At the DFT (LDA) level, AgAlS2 (silver aluminium sulfide) (Amm2, No. 38) (lattice fixed to that of AgAlSe2) (remark: doubtful: a control may not isolate what it is meant to, or may not be quite as described) shows a computed direct band gap of 0.401 eV. Experiment gives AgAlS2 (I-42d) a band gap of 3.19 eV (the energy of the direct band-edge exciton, at 300 K, by thermoreflectance spectroscopy, on a single crystal).
According to DFT-r2SCAN, NiSiZr (P63mc, No. 186) has a ρ of 6.476 g/cm^3, a ⟨dNN⟩ of 2.457 angstrom, a lattice parameter along the a axis of 4.016 angstrom, a c-axis length of 6.537 angstrom and an average distance from the Ni site to its 7 nearest neighbors of 2.522 angstrom.
According to DFT (LDA), ordered BaMg0.75Zn0.25 (P4/mmm, No. 123) has a minimum optical phonon frequency ω_min at the Γ point (imaginary modes negative) of 40.10 cm^-1.
According to DFT-HSE06, CGaTa2 MAX phase has a computed energy gap of 0.00 eV.
At the MACE-MPA-0 (machine-learned potential) level, CdPb2S5Sn2 (R3m, No. 160) shows a minimum optical phonon frequency ω_min at the Γ point (imaginary modes negative) of 30.36 cm^-1.
At the HSE06@PBE level, Ga4Se3S (P3m1) shows a computed direct band gap of 1.842 eV.
At the SG4 level, CHfTa2 (Cmmm, No. 65) shows an enthalpy of formation of -0.46 eV atom⁻¹.
According to r2SCANh, Cd2Hg3Te6Zn (Cm, No. 8) (pressure: 4 GPa) has a computed direct band gap of 0.936 eV.
At the DFT-r2SCAN level, Bi2O6Ru (C2/m, No. 12) (+0.8% equibiaxial strain in (100)) shows a lattice parameter along the a axis of 15.78 angstrom, a b of 3.816 angstrom, a c-axis length of 8.120 angstrom, a ρ of 8.553 g/cm^3, a ⟨dNN⟩ of 2.052 angstrom and a distance from bismuth to the closest atom in its first coordination shell of 2.304 angstrom.
According to r2SCAN+D3(BJ), C3F6 (P-1, No. 2) (pressure: 2 GPa) has a minimum optical phonon frequency ω_min at the Γ point (imaginary modes negative) of 51.69 cm^-1.
At the PET-OMat-S (machine-learned potential) level, CoIn2Ni2 (P3m1, No. 156) shows a Voigt–Reuss–Hill shear modulus of 25.62 GPa, an E_Hill of 71.18 GPa, a C11 of 137.5 GPa, a C12 of 107.0 GPa, a C13 of 69.51 GPa and a C33 of 199.7 GPa.
According to AM05, CuGa2Hf6 (P-62m, No. 189) has an enthalpy of formation of -0.31 eV atom⁻¹.
According to DFT-PBEsol, BCCr2Ta (Pmc21, No. 26) (lattice fixed to that of TaMo2BC) has a density of electronic states g(E) within roughly 0.2 eV on either side of the Fermi level of 0.906 states/eV per atom, a spin polarisation in the vicinity of the Fermi level of 2.82 % and a max. atomic spin moment ms of 0.246 μB.
At the MACE-MPA-0 (machine-learned potential) level, Nb4Ni (C2/m, No. 12) shows a bulk elastic modulus of 182 GPa.
At the PBEsol+SOC level, CoInMn (I4mm, No. 107) shows a density of electronic states g(E) within roughly 0.2 eV on either side of the Fermi level of 0.650 states/eV per atom, a max. atomic spin moment ms of 3.326 μB and a largest orbital moment magnitude on any atom of 0.070 μB.
According to DFT-HSE06, F2Fe2OSe2Sr2 (I4/mmm, No. 139) (ferromagnetic (101) planes stacked antiferromagnetically) has a max. atomic spin moment ms of 3.538 μB.